- FeCo2Ni2 (R3m), (11-20) surface, 7.4 Å film: DFT-r2SCAN electron work function 4.2 eV
- BaSr2Cu, (11-20) film, about 9 Å thick (on the ordered crystal's own axes), with Eu for the outermost Ba: DFT-r2SCAN electron work function 2.8 eV
- Se2V (P-6m2, no. 187), two-dimensional crystal, thickness of 3 layers: optB88-vdW (remark: doubtful) electron work function 5.6 eV; vs measured: Se2V (P-3m1): work function = 5 eV (film, 1 layer, 300 K, synchrotron photoemission)
- Ge3U (Pm-3m, no. 221), (111) facet, 4.8 Å thick film: DFT-r2SCAN electron work function 3.9 eV
- WNi3Zn2 (P4/mmm), (101) surface, 12.9 Å film: MS-PBEl electron work function 4.4 eV
- Co2PtSi2 (P4/mbm, no. 127), (100) facet, 13.2 Å thick film: DFT-r2SCAN (remark: doubtful: a missing or small moment may come from starting with too little spin, or none) electron work function 4.9 eV
- Au6CrPd2 (C2/m, no. 12), (010) facet, 7.9 Å thick film: WC (remark: not the ground state) electron work function 4.8 eV
- NbTe2 (P-6m2, no. 187), two-dimensional crystal, thickness of 3 layers: HSE06+D3(BJ) electron work function 5.3 eV
- Ag2Au8Cr (P-1, no. 2), (001) facet, 22.7 Å thick film: DFT-r2SCAN (remark: not the ground state) electron work function 4.8 eV
- B2Ir3 (Fdd2, no. 43), (010) facet, 9.0 Å thick film: DFT-HSE06 electron work function 5.2 eV
- CoPdSi (P4/nmm, no. 129), (100) facet, 7.0 Å thick film: DFT-PBEsol electron work function 4.8 eV
- Nb2Ni (I4/mcm, no. 140), (101) facet, 11.4 Å thick film: DFT-HSE06 electron work function 4.1 eV
- ordered FeGe0.5Si0.5 (P4/mmm, no. 123), (110) facet, 9.9 Å thick film: DFT (LDA) electron work function 5.1 eV
- Ge2NbRu3 (P4/mmm, no. 123), (101) facet, 11.4 Å thick film: DFT-r2SCAN electron work function 4.5 eV
- V4NiGa (Cmmm), (100) surface, 7.8 Å film: DFT-PBEsol electron work function 4.6 eV
- SrAl2 (P6/mmm), (11-20) surface, 6.9 Å film: DFT-PBEsol electron work function 3.6 eV
- L12 Rh3Ti, (111) facet, 8.8 Å thick film: DFT (LDA) electron work function 5.1 eV
- CoGeMn (P6_3/mmc, no. 194), (10-10) facet, 3.5 Å thick film: DFT-PBEsol electron work function 4.9 eV
- Ge2Ni2Zr (I4/mmm, no. 139), (100) facet, 5.7 Å thick film: DFT-r2SCAN electron work function 4.5 eV
- CuIr2Si3Sr2 (Amm2, no. 38), (010) facet, 10.5 Å thick film: r2SCAN+SOC electron work function 3.6 eV
- Hf2Se6Ta (R-3, no. 148), two-dimensional crystal, thickness of 2 layers: vdW-DF-C09 electron work function 5.1 eV
- Bi2LaPd, (101) surface slab, ≈8-Å-thick layer with the outermost Bi substituted by Sb, indices in the ordered crystal's lattice basis: DFT-HSE06 electron work function 4.3 eV
- La2PdZn (P2_1/m, no. 11), (010) facet, 9.2 Å thick film: DFT-HSE06 electron work function 3.0 eV
- Au2CuSr (R-3m, no. 166), (11-20) facet, 11.1 Å thick film: DFT-r2SCAN electron work function 3.6 eV
- In3Mg4 (Immm, no. 71), (110) facet, 7.8 Å thick film: DFT-r2SCAN electron work function 3.9 eV
- ClSbSe, S replacing Cl (S_Cl) in a sheet, site fraction 1/12: DFT-r2SCAN (remark: doubtful) electron work function 5.9 eV
- GeNbNi (Pnma, no. 62), (100) facet, 6.2 Å thick film: DFT-r2SCAN electron work function 4.8 eV
- BaCuGa3 (I4mm, no. 107), (100) facet, 4.4 Å thick film: DFT-PBEsol electron work function 3.4 eV
- LaY5Bi6 (C2/m), (010) surface, 20.0 Å film: r2SCAN+SOC electron work function 3.7 eV
- full-Heusler MgPd2Sb, (110) facet, 9.1 Å thick film: DFT-HSE06 electron work function 4.3 eV
- La8PdSn2, (001) film, about 13 Å thick (on the ordered crystal's own axes): vdW-DF-cx electron work function 2.4 eV
- RuTaTi4 (C2/m, no. 12), (010) facet, 8.9 Å thick film: vdW-DF3-opt1 electron work function 4.6 eV